DFT results

## Ba3TeO6 [R-3, #148]
r2SCAN results
V/N: 17.1 A^3/atom

## hexagonal Li3Sb [P63/mmc, #194]
HSE06 results
calculated band gap: 0.93 eV
experiment: band gap 1.0 eV (hexagonal, n-type photocathode)

## KZnAs [P-6m2, #187]
r2SCAN results
V/N: 26.4 A^3/atom
experiment: KZnAs (P63/mmc): volume 26.43 Å³/atom (diffraction)

## ThRh3C [Pm-3m]
r2SCAN results
ΔEf: -0.44 eV per atom

## NaCaAg2Te4 [I4mm, #107]
anisotropic Eliashberg theory in PBEsol results
superconducting transition temperature from anisotropic Eliashberg theory: 1.5 K

## MgZnO2 [I41/amd, #141], temperature: 300, bands: hse06, carriers: holes, doping: 19
AMSET (r²SCAN's bands fitted to HSE06's, with spin-orbit coupling) results
μh (AMSET, 300 K): 45 cm² V⁻¹ s⁻¹
AMSET-calculated p-type mobility at room temperature along the axis with the second-highest mobility: 67 cm² V⁻¹ s⁻¹
Fröhlich scattering fraction for holes in the impurity-free crystal at room temperature: 95 %
hole POP scattering rate at room temperature (undoped crystal): 40.2 per ps
AMSET carrier mobility at a p-type doping level of 10¹⁹ cm⁻³ and T = 300 K: 44 cm² V⁻¹ s⁻¹
electrical conductivity σ computed with AMSET for 10¹⁹ cm⁻³ hole doping at room temperature: 70 S/cm

## Mg4ScO4N [Pmmn]
r2SCAN results
ΔEf: -2.77 eV per atom

## CdIBr [Pmmn]
r²SCAN+D4 results
electron density-of-states effective mass: 0.29 m_e
smallest splitting between the lowest and next conduction bands near the conduction band minimum: 1.13 eV
electron effective mass in the lightest direction: 0.27 m_e
heaviest principal electron mass: 0.32 m_e
CB to CB+1 separation ΔE at the CBM k-point: 1.33 eV
m*_DOS,h: 5.30 m_e

## GaSbO3 [R3m, #160]
r2SCAN results
optical permittivity ε_opt: 4.68

## Li3Mg2TaO6 [C2/c, #15], no spin
r2SCAN results
ΔEf: -2.81 eV per atom

## Li2Rh3AgBi3 [P63/mcm, #193]
r²SCAN+rVV10 results
density: 10.87 g/cm^3
E_coh: 3.72 eV per atom
DOS at EF: 0.524 per eV per atom

## Ba2TaO4 [I4/mmm, #139]
r2SCAN results
V/N: 16.0 A^3/atom

## SnAs [Pm-3m, #221]
r2SCAN results
net magnetization: 0.00 μB per atom

## RhTeCl [C2/m, #12]
r²SCAN+rVV10 results
ΔEf: -0.71 eV per atom

## Ba3I5Cl [Amm2, #38]
r²SCAN, of the electrons alone results
birefringence Δn: 0.041
index of refraction (n): 1.985

## Au2Ga5Sb [P-3m1]
r²SCAN+rVV10 results
V/N: 21.6 A^3/atom